hexagonal AgSiY in P6̄2m, No. 189 was studied in DFT-PBEsol, where its lattice parameter a equals 6.940 Å, its length of lattice vector c equals 4.157 Å, its volumetric mass density equals 6.460 g/cm3 and its mean NN distance equals 2.745 Å. monoclinic FeLi₂O₃ in C2/m, No. 12 (biaxially strained by +1% in the (001) plane) was studied in DFT-PBEsol, where its lattice parameter a equals 4.912 Å, its b-axis lattice constant equals 8.500 Å, its length of lattice vector c equals 4.937 Å, its volumetric mass density equals 4.030 g/cm3, its mean NN distance equals 1.927 Å and its smallest first-neighbour distance of lithium equals 1.981 Å. Within DFT-PBEsol, rhombohedral C₇Si₆Ti in R3m, No. 160 (biaxially strained by +1.5% in the (0001) plane) is found to have a lattice parameter a of 3.150 Å, a length of lattice vector c of 53.60 Å, a volumetric mass density of 3.249 g/cm3, a mean NN distance of 1.903 Å, a smallest first-neighbour distance of titanium of 1.988 Å and a maximum first-shell Ti–neighbour separation r_max of 2.054 Å. Within DFT-PBE, rhombohedral Co₃NiSi₈ in R3̄m, No. 166 (biaxially strained by +1% in the (0001) plane) is found to have a lattice parameter a of 3.832 Å, a length of lattice vector c of 36.99 Å, a volumetric mass density of 4.875 g/cm3, a mean NN distance of 2.307 Å, a smallest first-neighbour distance of silicon of 2.277 Å and a maximum first-shell Si–neighbour separation r_max of 2.723 Å. Within DFT-PBEsol, rhombohedral Al₂PSb in R3m, No. 160 is found to have a lattice parameter a of 4.106 Å, a length of lattice vector c of 20.24 Å, a volumetric mass density of 3.485 g/cm3, a mean NN distance of 2.450 Å, a smallest first-neighbour distance of phosphorus of 2.372 Å and a maximum first-shell P–neighbour separation r_max of 2.464 Å. Within DFT-PBEsol, tetragonal AuFe₆Pt in P4/mmm, No. 123 (uniaxially strained by -0.75% along [110]) is found to have a lattice parameter a of 3.682 Å, a length of lattice vector c of 7.424 Å, a volumetric mass density of 12.00 g/cm3, a mean NN distance of 2.595 Å, a smallest first-neighbour distance of gold of 2.595 Å and a maximum first-shell Au–neighbour separation r_max of 2.631 Å. Within DFT-PBEsol, trigonal C₂GeSn₃ in P3m1, No. 156 is found to have a lattice parameter a of 3.534 Å, a length of lattice vector c of 21.47 Å, a volumetric mass density of 6.476 g/cm3, a mean NN distance of 2.324 Å, a smallest first-neighbour distance of tin of 2.168 Å and a maximum first-shell Sn–neighbour separation r_max of 3.534 Å. Within DFT-PBEsol, trigonal MgO₂Zn in P3m1, No. 156 (P3m1 ordered phase, 50% dissimilar pairs) is found to have a lattice parameter a of 3.267 Å, a length of lattice vector c of 10.26 Å, a volumetric mass density of 4.260 g/cm3 and a mean NN distance of 1.973 Å. Within DFT-PBE, orthorhombic Cu₅NiSn₂ in Pmm2, No. 25 is found to have a lattice parameter a of 4.338 Å, a b-axis lattice constant of 5.412 Å, a length of lattice vector c of 4.862 Å, a volumetric mass density of 8.930 g/cm3 and a mean NN distance of 2.628 Å. rhombohedral nickel trialuminide in R3̄m, No. 166 was studied in DFT-r2SCAN, where its lattice parameter a equals 2.814 Å, its length of lattice vector c equals 24.63 Å, its volumetric mass density equals 4.120 g/cm3 and its mean NN distance equals 2.533 Å. When NiAl3 (Pnma) is measured, the density is 3.957 g/cm³ (X-ray). Within PBE+D3(BJ), hexagonal STeW in P6̄m2, No. 187 (under 3 GPa) is found to have a lattice parameter a of 3.276 Å, a length of lattice vector c of 12.59 Å, a volumetric mass density of 9.753 g/cm3, a mean NN distance of 2.558 Å, a smallest first-neighbour distance of tellurium of 2.685 Å and a maximum first-shell Te–neighbour separation r_max of 2.685 Å. monoclinic Cr₃MoO₈ in P2/m, No. 10 (uniaxially strained by -0.8% along [001]) was studied in DFT-PBEsol, where its lattice parameter a equals 4.536 Å, its b-axis lattice constant equals 2.882 Å, its length of lattice vector c equals 8.951 Å, its volumetric mass density equals 5.392 g/cm3, its mean NN distance equals 1.890 Å and its smallest first-neighbour distance of molybdenum equals 1.898 Å. trigonal Mg₂O₃Zn in P3̄m1, No. 164 (biaxially strained by +1% in the (0001) plane) was studied in DFT-PBEsol, where its lattice parameter a equals 3.512 Å, its length of lattice vector c equals 12.67 Å, its volumetric mass density equals 3.976 g/cm3, its mean NN distance equals 2.028 Å, its smallest first-neighbour distance of oxygen equals 2.028 Å and its maximum first-shell O–neighbour separation r_max equals 2.151 Å. Within DFT-PBEsol, orthorhombic Fe₂Mn₂Ni₁₁Pd in Amm2, No. 38 (biaxially strained by +2% in the (100) plane) is found to have a lattice parameter a of 3.442 Å, a b-axis lattice constant of 14.45 Å, a length of lattice vector c of 7.214 Å, a volumetric mass density of 9.015 g/cm3, a mean NN distance of 2.456 Å and a smallest first-neighbour distance of iron of 2.445 Å. cubic Al₃RuSc₄ in Im3̄m, No. 229 was studied in DFT-PBEsol, where its lattice parameter a equals 6.603 Å, its volumetric mass density equals 4.174 g/cm3 and its mean NN distance equals 2.859 Å. Within DFT-PBEsol, orthorhombic nickel monosilicide in Pmmn, No. 59 (uniaxially strained by +0.5% along [010]) is found to have a lattice parameter a of 2.951 Å, a b-axis lattice constant of 3.280 Å, a length of lattice vector c of 4.676 Å, a volumetric mass density of 6.369 g/cm3, a mean NN distance of 2.333 Å and a smallest first-neighbour distance of silicon of 2.333 Å. Experimentally, NiSi (Pmmn) has a = 3.027 Å (powder XRD, on the paper's own axes). Experimentally, unstrained NiSi (B31 (MnP type), Pnma) has a density of 5.86 g/cm³.